SevenNet-0 (machine-learned potential) run on LiCd2GaS4 (I-42m) finished: elastic constant C44 = 24.92 GPa, Poisson's ratio (Hill average) = 0.320, longitudinal speed of sound in a polycrystal = 4.101 km/s, transverse speed of sound in a polycrystal = 2.108 km/s, elastic Debye temperature = 245.9 K
DFT-PBEsol run on NaLuAs₂O₇ (C2) finished: calculated smallest direct gap = 3.582 eV
hybrid DFT (HSE06) run on hafnon (HfSiO₄) (remark: without LO-TO splitting) finished: top optical phonon = 1030 cm-1; vs experiment: highest zone-centre phonon = 1022 cm⁻¹ (powder, Raman spectroscopy)
SG4 run on Zr3TiAg4In4 (P-43m) finished: energy of formation = -0.04 eV/atom
PBEsol+DMFT run on NbMnIrNi (Pmmm) finished: calculated band gap = 0.00 eV
RS-DDH run on CsKPtH₂ (R3m) finished: calculated smallest direct gap = 4.394 eV
DFT (r2SCAN) run on Ga₂Al₂N₃P (Cmm2), (001) in-plane biaxial strain of +1% (remark: without LO-TO splitting) finished: top optical phonon = 606 cm-1
SCAN+rVV10 run on IrAlF₆ (R3̄) (remark: doubtful) finished: hole mass (harmonic mean over directions) = 8.010 m_e
AM05 run on CaRhO6Br (P312) finished: calculated band gap = 0.49 eV
hybrid DFT (HSE06) run on Sn₃Pb₂SeTe₄ (C2/m) finished: volume = 32.0 Å³/atom
hybrid DFT (HSE06) run on La₂RhAu (R3m) finished: volume = 28.0 Å³/atom
DFT-PBEsol run on LuZr₃ (P6̄m2) (remark: without LO-TO splitting) finished: top optical phonon = 160 cm-1
DFT-PBEsol run on MgCu₂GeTe₄ (I4̄2m), at a pressure of 4 GPa (remark: without LO-TO splitting) finished: top optical phonon = 286 cm-1
DSH+SOC run on AgGeTaO₅ (C2/c) finished: calculated band gap = 5.28 eV
hybrid DFT (HSE06) run on MoMnFeAl (P4mm), +3.6% biaxial (100) strain at constant perpendicular cell length finished: density of states within about 0.2 eV of the Fermi level = 0.200 states/eV per atom, mean Fermi velocity = 3.899 10⁵ m/s, energy relative to the unstrained cell = 51.37 meV/atom, mean in-plane stress, positive in tension = 16.95 GPa
AM05 run on V₂Mn₃ (I4/mmm) finished: volume = 11.2 Å³/atom
MACE-MPA-0 (machine-learned potential) run on Fe₃Cu (I4/mmm) finished: volume = 11.8 Å³/atom
DFT-PBEsol run on Cs₂SF₄Cl₂ (I4/m), in the Cs₂SeF₄Cl₂ lattice (remark: without LO-TO splitting) finished: top optical phonon = 480 cm-1
r²SCAN+rVV10 run on Au₂SiS₃ (Cc) finished: volume = 20.9 Å³/atom
DFT-PBEsol run on WRu₃Al₂ (P4/mmm) finished: density of states within about 0.4 eV of the Fermi level = 0.535 states/eV per atom
DFT (r2SCAN) run on LaPdNi₄ (Cmmm) finished: density of states within about 0.2 eV of the Fermi level = 0.810 states/eV per atom, spin polarisation near the Fermi level = -61.29 %, largest spin moment on one atom = 0.538 μB
DFT (r2SCAN) run on GeS2 (Pna21) finished: volume = 24.0 Å³/atom; vs experiment: GeS2 (I-42d): volume = 22.88 Å³/atom (diffraction)
hybrid DFT (HSE06) run on Ge₅SSe₃Te (R3m) finished: volume = 23.6 Å³/atom
hybrid DFT (HSE06) run on pyrite-type MgO₂ finished: volume = 9.4 Å³/atom
DFT (r2SCAN) run on SnTi₂CGe₂ (I4̄m2), in the SnSi₂CGe₂ lattice (remark: without LO-TO splitting) finished: top optical phonon = 654 cm-1
WC run on Ga₃BP₄ (Pmm2) (remark: doubtful: it includes the strain energy of another functional's geometry) finished: energy of formation = -0.27 eV/atom
DFT-PBEsol run on SnGeSi₆ (R3) finished: calculated band gap = 0.00 eV
LAK run on Ti₃Zn₂Al (P4/mmm) finished: energy of formation = -0.26 eV/atom
r²SCAN+SOC run on RhPt₂Ga₂ (P3̄m1) finished: calculated band gap = 0.00 eV
TPSS run on Cs₂LiGaCl₆ (Fm3̄m), at a pressure of 1 GPa finished: volume = 25.6 Å³/atom
AM05 run on Mg2CdHgZn2Te6 (P2) finished: energy of formation = -0.39 eV/atom
DFT-PBEsol run on BiSbO₄ (P1) finished: bulk modulus = 82 GPa